| compound | symmetry | system | method | remark | V/N [A^3/atom] | measured |
|---|---|---|---|---|---|---|
| CrB-type HfAl | - | P = 20 GPa | MS2 | - | 16.4 | - |
| HfZrO4 | P-4m2 | at 12 GPa | CHGNet 0.3.0 (machine-learned potential) | - | 10.8 | - |
| SnMgO2 | P4mm | at 4 GPa | LDA | - | 14.6 | - |
| TiSi2O6 | C222, #21 | - | PBEsol | - | 15.7 | - |
| Ge2S2TeSe | P3m1, #156 | - | PBE+D3(BJ) | - | 21.6 | - |
| sinoite (disilicon dinitride oxide) | - | biaxially strained by +3% in the (100) plane | CHGNet 0.3.0 (machine-learned potential) | - | 12.7 | unstrained Si2N2O (Cmc21): volume 11.70 Å³/atom (diffraction) |
| SiGe | I-4m2 | -0.8% biaxial strain in the (001) plane | GFN1-xTB (tight binding) | - | 22.9 | - |
| ZrWSn2Se4S4 | C2/m, #12 | biaxially strained by +0.75% in the (100) plane | r2SCAN | - | 25.6 | - |
| wurtzite gallium nitride | - | - | PBE | - | 11.8 | volume 11.52 Å³/atom (diffraction) |
| Zn2Ga3AlO8 | R-3m, #166 | biaxially strained by +0.75% in the (0001) plane | MACE-MPA-0 (machine-learned potential) | - | 10.7 | - |
| WReSe4 | P-6m2 | at 1 GPa | PBE+D3(BJ) | - | 19.2 | - |
| Hf2Ni2GeSi3 | Pm, #6 | - | PBE | - | 15.4 | - |
| SnSiO4 | Cmmm | +1.5% biaxial strain in the (001) plane | PBE | - | 10.4 | - |
| Cs2LiBiCl6 | Fm-3m, #225 | P = 4 GPa | PET-OMAD-S (machine-learned potential) | - | 25.4 | - |
| VSnS4 | Cmmm, #65 | P = 2 GPa | PBEsol | - | 19.7 | - |
| LaGaAlSb3 | P3m1, #156 | - | PET-MAD-S 1.6 (machine-learned potential) | - | 34.5 | - |
| AlNbAs2I2 | P2/m | - | r2SCAN+D3(BJ) | - | 26.4 | - |
| In3V3N8 | Pm, #6 | - | PBEsol | - | 14.7 | - |
| cubic perovskite lead hafnate | - | starting symmetry: Pmmm | PBEsol | - | 13.9 | PbHfO3 (Pbam): volume 13.97 Å³/atom (diffraction) |
| GeBi3SbS7 | P3m1, #156 | - | rev-vdW-DF2 | - | 24.7 | - |
| lanthanum gadolinium oxide | P3m1, #156 | biaxially strained by +2% in the (0001) plane | MACE-MPA-0 (machine-learned potential) | - | 15.8 | - |
| ordered CsCl0.5Br0.5 | R-3m, #166 | - | PBE | - | 48.2 | - |
| Mg2CdZn3O6 | P3m1, #156 | biaxially strained by +1% in the (11-20) plane | MACE-MPA-0 (machine-learned potential) | - | 10.7 | - |
| CaMnSe3 | I4/m, #87 | - | SevenNet-l3i5 (machine-learned potential) | not the ground state; doubtful: it relaxed to a cell whose proportions differ from the given one's by over 8% | 22.7 | - |
| NaLiSc2S4 | P4/mmm, #123 | - | PET-OMAD-S (machine-learned potential) | - | 17.7 | - |
| ordered Ge0.6Si0.4 | R3m, #160 | - | SevenNet-l3i5 (machine-learned potential) | - | 22.3 | - |
| W2MoGeSi5 | Cm, #8 | biaxially strained by +2% in the (100) plane | PBEsol | - | 14.1 | - |
| CuCoPtNi | Pmmm, #47 | - | PET-OMat-S (machine-learned potential) | - | 12.4 | - |
| vanadium(III) oxychloride | Pmmn, #59 | biaxially strained by -1.6% in the (001) plane | r2SCAN+D3(BJ) | - | 16.1 | unstrained VOCl (Pmmn): volume 16.44 Å³/atom (diffraction) |
| InPS4 | I-4, #82 | biaxially strained by +1% in the (001) plane | SevenNet-0 (machine-learned potential) | - | 25.9 | unstrained InPS4 (I-4): volume 23.87 Å³/atom (diffraction) |
| Ga3Al3Sb2N4 | Cm, #8 | - | PBEsol | - | 15.0 | - |
| ordered Ta0.5Nb0.5N | Pmm2, #25 | - | PET-OMat-S (machine-learned potential) | - | 11.0 | - |